Within r2SCAN0, nickel orthovanadate in Cmce, orthorhombic is found to have a net magnetic moment μ of 0.15 μB/atom. Within RPBE, gadolinium calcium oxyborate in Cm, monoclinic (remark: in its own antiferromagnetic order) is found to have a net magnetic moment μ of 0.00 μB/atom. In experiments on Co2TiSn (Fm-3m), the saturation moment per atom is 0.5275 μB. Within DFT-PBE, Heusler Co2TiSn in Fm-3m is found to have a net magnetic moment μ of 0.50 μB/atom. Experiment gives Tb (P63/mmc) a saturation moment per atom of 9.34 μB (extrapolated to 0 K). Within BEEF-vdW, hcp Tb in P63/mmc (remark: 4f moments left out) is found to have a net magnetic moment μ of 0.00 μB/atom. Within BEEF-vdW, delta3-molybdenum mononitride is found to have a net magnetic moment μ of 0.00 μB/atom. CeRhIn5 in P4/mmm, tetragonal was studied in r2SCAN0, where its net magnetic moment μ equals 0.00 μB/atom. As measured, Co2MnSn (Fm-3m) has a saturation moment per atom of 1.27 μB. Within r2SCANh, Co2MnSn in Fm-3m, cubic (remark: in its own antiferromagnetic order) is found to have a net magnetic moment μ of 0.00 μB/atom. Within r2SCAN+D4, MnNi in P4/mmm is found to have a net magnetic moment μ of 2.40 μB/atom.